Calculated properties

GGA-PBEsol run on orthorhombic Mg2Cd3S3Se2(1 0 0) surface (#44), 4.2-Å-thick slab finished: surface energy = 0.40 J/m2
LDA run on γ-CsPbI3(0 1 0) surface (#62), 9.5-Å-thick slab finished: valence band maximum below the vacuum level = 5.92 eV; vs lab value: CsPbI3 (orthorhombic perovskite, Pnma): ionisation energy = 6.25 eV (film, UPS with fitted band onset)
BEEF-vdW run on orthorhombic strontium zinc oxide (SrZnO2) (#62), (1 0 0) facet, 5.8-Å-thick slab (remark: doubtful: the cells may differ in a second way, such as a distortion that only some of them made, so their differences needn't come from the stated change) finished: CBM depth below vacuum = 3.91 eV
r²SCAN run on tetragonal MnAu3 intermetallic (#139), (1 0 0) facet, 8.0-Å-thick slab finished: work function φ = 4.74 eV
r2SCAN+SOC run on tetragonal NbCu2Zn3 intermetallic (#123), (1 1 0) facet, 8.0-Å-thick slab finished: electronic density of states near the Fermi level (within about 0.2 eV) = 0.427 states/eV per atom
r²SCAN run on monoclinic PtCu5 intermetallic (#10) finished: a = 4.373 Å, b-axis length = 2.692 Å, unit cell dimension c = 6.262 Å, mass per unit volume = 11.56 g/cm^3, average nearest-neighbor distance ⟨d_NN⟩ = 2.519 Å, β (conventional cell) = 92.74 degrees
r2SCAN+D4 run on rhombohedral La4Cs4Se3STe4 (#160) finished: mean atomic volume = 39.1 Å^3/atom
HSE06 run on triclinic ordered ZnAs1.25P0.75 (#1) finished: photon energy at which the absorption coefficient reaches 10 μm⁻¹ = 2.572 eV, reflectance at 589 nm = 30.83 %, refractive index n (λ = 589 nm) = 3.497, Im(ñ) at 589 nm = 0.000, refractive index n (λ = 193 nm) = 2.162, Im(ñ) at 193 nm = 2.710
r²SCAN run on monoclinic Y5In3 intermetallic (#5) finished: a = 13.65 Å, b-axis length = 12.24 Å, unit cell dimension c = 12.14 Å
HSE06 run on Mg2HgZnTe4 (P3m1), (11-20) surface, 11.2 Å film finished: valence band maximum below the vacuum level = 5.82 eV
evGW@r2SCAN run on In3AlGa2P6 (Cm) finished: theoretical band gap = 2.03 eV
r²SCAN run on MoIr4Cu3Al4 (C2), neutral Al vacancy (next to 5 Al, 5 Cu and 2 Ir), 36-atom cell finished: mean radial displacement of the defect's first coordination shell (positive outward) = -0.036 Å, largest host-atom relaxation distance = 0.351 Å
r2SCAN+SOC run on 21R-SiC, Se incorporated on the Si sublattice (site 1 of 7), 14.3% Se doping (remark: doubtful: the moment doesn't fit the electron count, so bands are partly filled on this k-mesh) finished: net spin magnetic moment per cell = 0.928 μ_B, highest spin magnetic moment among all atomic sites = 0.340 μ_B, largest orbital moment magnitude on any atom = 0.001 μ_B
HSE06 run on hexagonal IrAl3 intermetallic (#194), Pt incorporated on the Ir sublattice, 12.5% Pt doping finished: electronic density of states near the Fermi level (within about 0.4 eV) = 0.191 states/eV per atom
SCAN+rVV10 run on tetragonal tantalum cobalt phosphide (Ta4CoP) (#97), neutral P monovacancy, 24-atom simulation cell, with respect to the elemental phases (remark: doubtful: it includes the strain energy of another functional's geometry) finished: formation energy = 5.64 eV
HSE06 run on ZrTe (P-6m2), Ag substituting for Zr, 1 in 18 finished: substitution energy = 3.03 eV
GGA-PBEsol run on trigonal CuZnOS (#156) (remark: without LO-TO splitting) finished: highest phonon wavenumber at q = 0 (without LO–TO splitting) = 448 1/cm
WC run on Ca4ZnAl (P4/mmm), (110) surface, 13.0 Å film finished: work function φ = 3.02 eV
r2SCAN+D3(BJ)-ATM run on tetragonal ordered W0.75Mo0.25 (#123), neutral O in an interstitial position, 32-site supercell finished: electronic density of states near the Fermi level (within about 0.4 eV) = 0.476 states/eV per atom
GGA-PBEsol run on monoclinic YHOSe(1 1 0) surface (#11), 12.5-Å-thick slab finished: surface energy = 0.95 J/m2
rev-vdW-DF2 run on monoclinic In3GaSe2S2 (#6), 2D sheet, 2-layer stack finished: cleavage energy E_cl = 0.26 J/m2
HSE12s run on MnPdP (P4/nmm), (100) surface, 9.1 Å film finished: work function φ = 4.33 eV
HSE06 run on monoclinic calcium gallium oxide (CaGa4O7) (#15), Pd incorporated on the Ga sublattice (site 1 of 2), 6.25% Pd doping finished: theoretical largest E_g near the Fermi energy = 2.615 eV, theoretical ε(lowest unoccupied) − ε(highest occupied) = 2.615 eV, net spin magnetic moment per cell = 1 μ_B, highest spin magnetic moment among all atomic sites = 0.541 μ_B
HSE06 run on trigonal calcium palladium germanide (Ca2Pd6Ge3) (#157), neutral Pd monovacancy (10-fold site), 33-atom simulation cell, with respect to the elemental phases (remark: doubtful: it includes the strain energy of another functional's geometry) finished: formation energy = 1.57 eV
r2SCAN+SOC run on triclinic zirconium tantalum carbide (Zr3Ta4C7) (#2) finished: electronic density of states near the Fermi level (within about 0.4 eV) = 0.255 states/eV per atom
r²SCAN run on La8SnBi3Te4 (R-3m), neutral La vacancy (next to 3 Bi and 3 Te), 32-atom cell finished: electronic density of states near the Fermi level (within about 0.4 eV) = 0.299 states/eV per atom
HSE06 run on tetragonal Zn2SnGeP4 (#82), Cu incorporated on the Zn sublattice (site 2 of 2), 25% Cu doping finished: theoretical largest E_g near the Fermi energy = 1.563 eV, theoretical ε(lowest unoccupied) − ε(highest occupied) = 0.000 eV
GGA-PBEsol run on monoclinic Ta3Mo3CN5 (#3) finished: mean atomic volume = 10.3 Å^3/atom
GGA-PBEsol run on tetragonal Zr2Cu2Zn intermetallic (#127), In incorporated on the Zn sublattice, 1/6 substitution finished: substitution energy = -0.63 eV
GGA-PBEsol run on Ba2Au3CuAs4 (C222), Li substituting for Au (5-fold site), 1 in 9 finished: electronic density of states near the Fermi level (within about 0.4 eV) = 0.356 states/eV per atom
GGA-PBEsol run on francium platinum iodide (Fr2PtI6), thin (111)-oriented layer, thickness ≈ 13 Å, indices referred to the ordered cell, Cs substituted for the outermost Fr finished: theoretical smallest direct gap = 0.757 eV
LDA run on trigonal palladium iron telluride (PdFeTe2) (#164) (remark: doubtful) finished: bulk modulus B_0 = 86 GPa